{"compound": "geversite (PtSb2)", "system": "-2.25% (001) biaxial strain", "method": "rev-vdW-DF2", "density of states within about 0.4 eV of the Fermi level [states/eV per atom]": 0.192, "energy relative to the unstrained cell [meV/atom]": 18.96, "mean in-plane stress, positive in tension [GPa]": -6.066}
{"compound": "ZrNi2Si2", "space_group": "I4/mmm", "system": "+1.5% uniaxial strain along [001], other dimensions held", "method": "PET-OMAD-S (machine-learned potential)", "energy relative to the unstrained cell [meV/atom]": 2.386, "uniaxial stress, positive in tension [GPa]": 4.152}
{"compound": "3R-S2Ta", "system": "-2% (0001) biaxial strain", "method": "rev-vdW-DF2", "lowest optical phonon at the zone centre (negative if imaginary) [cm⁻¹]": 235.2}
{"compound": "Fe2B", "space_group": "C2/m", "method": "AM05", "net moment [μB/atom]": 1.29, "lab value": "Fe2B (I4/mcm): saturation moment per atom = 1.27 μB (0 K, absolute saturation)"}
{"compound": "AsGaSSi", "space_group": "P3m1, no. 156", "method": "LDA", "volume [Å³/atom]": 21.5}
{"compound": "TaWV2S8 (tantalum tungsten vanadium sulfide)", "space_group": "Pmm2, no. 25", "system": "+1.6% (010) biaxial strain", "method": "TM", "calculated band gap [eV]": 0.00}
{"compound": "CsO4Br", "space_group": "I41/amd", "method": "HSE06", "energy of formation [eV/atom]": -0.36}
{"compound": "2H-Se2W", "system": "+1.5% uniaxial deformation along [11-20]", "method": "HSEsol", "calculated smallest direct gap [eV]": 1.836, "lab value": "unstrained Se2W (P63/mmc): smallest direct gap = 1.62 eV (300 K, piezoreflectance)"}